DFT results

Q: What does MACE-MPA-0 (machine-learned potential) give for calcite-type ScBO3 [No. 167] (under biaxial strain of +2.4% in the (0001) plane)?
A: The average volume per atom is 10.6 Å3/atom.
Experimentally, unstrained ScBO3 (R-3c) has a volume of 9.93 Å³/atom (diffraction).

Task: estimate the revPBE+D3(BJ) result for SnInAgMg [No. 216] (at the lattice parameters of MgAgHgSn).
Answer: electronic DOS in a window of about ±0.2 eV centered on the Fermi energy 0.350 states/eV per atom and Fermi-surface average of vF 8.913 10⁵ m/s